r2SCAN meta-GGA gives orthorhombic Zr₂As₂SeS (Imm2) a density of states at the Fermi level of 0.16 per eV per atom. r2SCAN shifted to the HSE06 gap gives tetragonal Cu₂HgO₄ (I4₁/amd) a computed offset of the absorption onset above the band gap of 0.46 eV, a photon energy at which the direct absorption coefficient reaches 10 μm⁻¹ of 2.63 eV, a coefficient of direct absorption for 589 nm light of 0.00 per μm and an ideal PCE at 0.5 μm absorber thickness (direct transitions only) of 8.9 %. r2SCAN meta-GGA predicts that orthorhombic LaZn (Cmcm) has a d_NN(Zn–Zn) of 2.71 Å and a NN La–Zn separation of 3.18 Å. r2SCAN+U predicts that triclinic KSn₂MoF₈ (P-1) has a magnitude of the spin contribution to the molybdenum magnetic moment in the presence of SOC of 1.75 Bohr magnetons and a total spin magnetic moment with spin-orbit coupling of 3.00 μB per formula unit. When EuOs4Sb12 (Im-3) is measured, the saturation moment per atom is 0.3529 μB (1.8 K, magnetisation). r2SCAN+rVV10 gives EuOs4Sb12 (Im-3) a net magnetization of 0.17 T and a spin polarisation at the Fermi level of 37 %. r2SCAN meta-GGA predicts that monoclinic zirconium pyroarsenate (P2₁/c) has an O 2p orbital occupancy per atom of 4.9 and a centroid of the occupied O 2p PDOS (E_VBM = 0) of -2.03 eV. r2SCAN meta-GGA gives tetragonal Y₄ScIr₅ (P4/mmm) a λ_dip (reflectance) of 450 nm and a reflectivity at the bottom of the spectral dip of 30 %. r2SCAN+U gives In2Cr2F7 (Cmmm) a main component V_zz of the EFG tensor at In of -19.7 ×10²¹ V/m², a η_Q(In) of 0.40, a magnitude of the In quadrupole coupling constant of 367 MHz, an In NQR frequency ν_NQR (highest line) of 60.4 MHz, a main component V_zz of the EFG tensor at Cr of -10.0 ×10²¹ V/m² and a η_Q(Cr) of 0.48. r2SCAN+rVV10 gives monoclinic C₁₅H₁₄ClN₅O₄ (C2/c) a VB1–VB2 splitting of 0.00 eV. r2SCAN meta-GGA gives orthorhombic Pd₃SnTe (Pmc2₁) a density of states at the Fermi level of 0.45 per eV per atom. r2SCAN+rVV10 predicts that orthorhombic SrAl₄Se₇ (Pmn2₁) has a C11 of 48.1 GPa, a C12 of 16.5 GPa, a C13 of 8.6 GPa, a C22 of 59.2 GPa, a C23 of 4.6 GPa and a C33 of 45.7 GPa. r2SCAN+U+rVV10 gives Tutton salt Tl₂Mn(SO₄)₂·6H₂O an electron density-of-states effective mass of 1.0 m₀, an effective density of states for electrons at T = 300 K of 2.5e+19 cm^-3, an energy distance to the next-lowest conduction band with the same spin orientation of 0.07 eV, a ΔE from CBM to opposite-spin CBM of 0.00 eV, a hole density-of-states effective mass of 12 m₀ and an effective density of states for holes at T = 300 K of 1.1e+21 cm^-3. r2SCAN+rVV10 predicts that monoclinic AgPtTe₄ (P2/m) has a ΔH_f of -0.2 eV per atom. r2SCAN meta-GGA predicts that trigonal Ti₃ZnCN (P-3m1) has a N 2p orbital occupancy per atom of 4.2 and a barycentre of the filled part of the N 2p band referenced to the Fermi energy of -5.64 eV. r2SCAN+SOC gives cubic V₆CoAs (Pm-3) an orbital moment of Co for a-axis magnetisation of 0.041 Bohr magnetons. r2SCAN meta-GGA predicts that Sr2CaMoO6 (P21/c) has a Pugh's ratio B/G of 2.00, a longitudinal acoustic velocity of 6.55 km/s, a v_t of 3.59 km/s, a Debye velocity of 4.00 km/s, a Debye temperature T_D of 497 K and a minimum lattice thermal conductivity of 1.3 W m⁻¹ K⁻¹.